InI (Cmcm) by PBE → theoretical lowest direct bandgap 1.294 eV
half-Heusler MgNiSb (F-43m) by PET-OMAD-S (machine-learned potential) → V/N 18.1 Å³ per atom
rock-salt titanium carbide (Fm-3m), +1.6% biaxial strain parallel to (001) by PBEsol → V/N 10.1 Å³ per atom; vs measured: unstrained TiC (Fm-3m): volume 10.13 Å³/atom (diffraction)
B3 zinc oxide, -1% biaxial strain parallel to (001) by WC → reciprocal of the direction-averaged inverse hole effective mass 0.332 m_e, elastic strain energy 0.763 meV atom⁻¹, average in-plane stress (tensile positive) -1.024 GPa; vs measured: unstrained ZnO (P63mc): hole mass 0.59 m_e (overall value)
Ge<sub>2</sub>Si (I4<sub>1</sub>/amd) by PBEsol → length of lattice vector a 3.948 Å, c-axis length 16.74 Å, mass per unit volume 4.414 g/cc, mean distance to the closest neighbouring atom 2.403 Å
BN (P-6m2) by r²SCAN+rVV10 → V/N 8.8 Å³ per atom; vs measured: BN (F-43m): volume 5.91 Å³/atom (diffraction)
beryllium (Be) (P6<sub>3</sub>/mmc), 10 GPa by MACE-MPA-0 (machine-learned potential) (remark: without LO-TO splitting) → maximum zone-center phonon frequency (no LO-TO splitting) 769 cm⁻¹
RuCuAl<sub>2</sub> (P4/mmm) by PW91 → V/N 13.5 Å³ per atom